Calculated properties

orthorhombic sodium palladium manganese fluoride (Na$_{2}$PdMnF$_{7}$) [Imma, no. 74]
functional: r2SCAN
maximum atom-resolved spin moment: 4.260 μB

tetragonal cobalt platinum nickel silicide (CoPt$_{2}$Ni$_{3}$Si$_{6}$) [P4mm, no. 99]
functional: SevenNet-l3i5 (machine-learned potential)
c$_{11}$: 141.5 GPa
c$_{12}$: 158.8 GPa
c$_{13}$: 141.6 GPa
c$_{33}$: 304.0 GPa
c$_{44}$: 69.53 GPa

zincblende aluminum arsenide, uniaxial strain ∥ [001]: +1.2%
functional: PBE0@PBE
calculated direct band gap: 3.131 eV
experimental value: unstrained AlAs (zincblende, F-43m): smallest direct gap = 3.02 eV (300 K, earlier measurement quoted from literature)

trigonal SiGe [P3m1, no. 156]
functional: LDA
formation energy: 0.03 eV/atom

TiMoRu2 [P4/mmm]
functional: MS2
atomic volume: 14.4 Å³/atom

Ga3P2As [Imm2]
functional: PBE
lattice parameter a: 3.949 Å
unit-cell edge length b: 11.85 Å
unit-cell parameter c: 5.586 Å
mass per unit volume: 4.398 g/cm^3
avg. NN distance r$_{NN}$: 2.399 Å

trigonal lead scandium selenide (Pb$_{2}$Sc$_{2}$Se$_{5}$) [P$\bar{3}$m1, no. 164]
functional: LDA
remark: doubtful: the gap is so narrow that the bands may be inverted
average electron effective mass: 1.02 m_0

LaCr2BO6 [R32], +0.75% shear strain between [1-100] and [0001]
functional: PBE
calculated direct band gap: 1.363 eV

cubic cuprous oxide [Pn$\bar{3}$m, no. 224], uniaxial strain ∥ [111]: +3%
functional: PBE+D3
atomic volume: 12.9 Å³/atom
experimental value: unstrained Cu2O (Pn-3m): volume = 12.96 Å³/atom (diffraction)

monoclinic zirconium titanium selenide (ZrTiSe$_{4}$) [P2/m, no. 10], -1% isotropic strain within the (100) plane
functional: PBE+D3(BJ)
atomic volume: 22.0 Å³/atom
experimental value: unstrained ZrTiSe4 (P2/m): volume = 23.13 Å³/atom (diffraction)

tetragonal calcium zirconium lead oxide (Ca$_{2}$ZrPbO$_{6}$) [P4/mmm, no. 123]
functional: MACE-MPA-0 (machine-learned potential)
atomic volume: 14.8 Å³/atom

cubic indium monotelluride [Fm$\bar{3}$m, no. 225], +0.5% isotropic strain within the (001) plane
functional: PBE
minimum optical phonon frequency ω$_{min}$ at the Γ point (imaginary modes negative): 71.52 cm^-1